Formula; Space group; Theory; Formation energy from the elements [eV atom⁻¹]; measured
SiSe2 (silicon diselenide); Fdd2; r²SCAN+rVV10; -0.49; SiSe2 (Ibam): formation enthalpy -180 kJ/mol (298 K, thermochemical tables)
Cs2Sn(IO3)6; R-3; DFT (r2SCAN); -0.73; -
Na6LaSb3; R-3m; DFT (r2SCAN); -0.73; -
oP10-chromium tetraboride; -; revTPSS; -0.33; -
TlPt3O4; Fm-3m; DFT (r2SCAN); -0.68; -
Lu6Ge4O17; P2/c; hybrid DFT (HSE06); -2.88; -
Mn4Nb2O9; P-3c1; r²SCAN+U; -2.53; -
CsPt6Te2; Fmmm; r²SCAN+rVV10; -0.28; -
MoCoB; Pnma; DFT (r2SCAN); -0.38; -
CuHgBeAlTe4; P222_1; r²SCAN+rVV10; -0.33; -
BiSbF8; P-1; hybrid DFT (HSE06); -2.40; -
NaLi2Sc5W10Mo2; P4mm; DFT (r2SCAN); 0.05; -